r²SCAN predicts that inverse trirutile Cr2WO6 (No. 136) has a density of 6.85 g/cm^3, a signed distance to the hull of all other phases (positive above) of -14 meV/atom and an atomisation energy per atom of 5.95 eV atom⁻¹. As measured, Cr2WO6 (P42/mnm) has a density of 6680 kg/m³.
r²SCAN gives WMo2NiB3 (No. 63) an incompressibility of 329 GPa.
r²SCAN gives Y2ZnO4 (No. 12) an E_form of -3.2 eV atom⁻¹.
r²SCAN gives Ba2SrOsO6 (No. 2) a crystal elongation from the Wulff construction of 1.18, a flatness of the minimum-surface-energy crystal shape of 1.02, a Wulff area fraction of the main facet family of 15 %, a mean surface energy of the equilibrium morphology of 0.899 J/m², an E_form (5 nm NP) of -2.337 eV atom⁻¹ and a sphericity of the Wulff shape of 0.93.
r²SCAN+rVV10 predicts that ZrB12 (Fm-3m) has a shear modulus of elasticity of 219 GPa and a Young's modulus (Y) of 504 GPa.
HSE06 gives InGa3N4 (Cm) a computed band gap of 2.2 eV. Experimentally, InGa3N4 (alloy, P63mc) has a band gap of 2.55 eV (film, 105 nm, 295 K, optical transmission).
r²SCAN+rVV10 gives CuIn5Se8 (No. 111) a density of 5.47 g/cm^3, a signed distance to the hull of all other phases (positive above) of 0 meV/atom and an atomisation energy per atom of 3.41 eV atom⁻¹.
r²SCAN+rVV10 predicts that ScAgSn (No. 46) has a total magnetic moment per atom of 0.0 μB/atom.
HSE06, as a correction to r²SCAN predicts that the (111) LaY3O6 surface (No. 206) has an electron affinity (EA) from the HSE06 hybrid functional of 0.93 eV and an ionization energy of the lowest-energy surface (HSE06) of 6.44 eV.
r²SCAN predicts that LiInGe2O6 (No. 61) has a total magnetic moment per atom of 0.0 μB/atom.
r²SCAN gives the (100) Ti8C3N4 surface (No. 12) (slab: large) a DFT-r2SCAN adsorption energy of atomic fluorine of -3.006 eV.
r²SCAN predicts that a neutral vacancy on the S sublattice (V_S) in BaAl2GeS6 (No. 1) has a ΔM_tot per vacancy of 0.00 Bohr magnetons.
RPA, on RPBE's structures predicts that the (010) surface of Ho2Pd2Pb (Cmmm) has an adsorption energy of CO in the random phase approximation of -0.99 eV.
an optimally tuned hybrid (PBE-based, with a spin-orbit correction) predicts that Ba2Ti3Nb4O18 (No. 14) has a computed difference between the minimum direct gap and the fundamental gap with the optimally tuned hybrid functional of 0.09 eV.
r²SCAN predicts that the (511) MnIr2 surface (No. 65) has a vacuum work function of 4.8 eV.
r²SCAN gives a neutral vacancy on the O sublattice (V_O) in benitoite (BaTiSi3O9) (O-rich chemical potentials) a defect formation energy of 5.9 eV.
r²SCAN, against HSE06's band edges predicts that Al at an interstitial site (Al_i) in Ca4GeN4 (No. 14) has an energy separation between the deepest defect level and the nearest band edge of 0.59 eV.
r²SCAN, against HSE06's band edges gives Pd on Ge's site in HfGeO4 (I41/a) a donor level below the CBM of 5.08 eV, an acceptor level position above Ev of 2.70 eV, an energy separation between the deepest defect level and the nearest band edge of 2.70 eV, a peak emission energy Eem of the defect of 2.44 eV and a classical barrier for nonradiative carrier capture of 1.39 eV.
r²SCAN gives LaCu2Al3 (No. 191) a root-mean-square Fermi speed ⟨v_F²⟩^(1/2) of 6.83 10⁵ m/s, a plasma frequency for light polarized along a of 4.61 eV, a plasma energy along the b direction of 4.61 eV and a c-axis plasma frequency of 4.16 eV.
r²SCAN predicts that Sc3Ge4 (No. 63) has an E_form of -0.7 eV atom⁻¹.
HSE06 gives AlTeI (No. 14) a computed band gap of 3.5 eV.
r²SCAN predicts that TbPt2Be2 (No. 129) (remark: 4f moments left out) has a total magnetic moment per atom of 0.0 μB/atom.
r²SCAN+U gives Ca5VO6 (No. 12) a total magnetic moment per atom of 0.0 μB/atom.
G₀W₀@r²SCAN gives CaPr2Te4 (I-42d) (remark: 4f levels left out) a computed smallest vertical QP gap minus fundamental QP gap (G₀W₀ without e–h interaction) of 0.03 eV.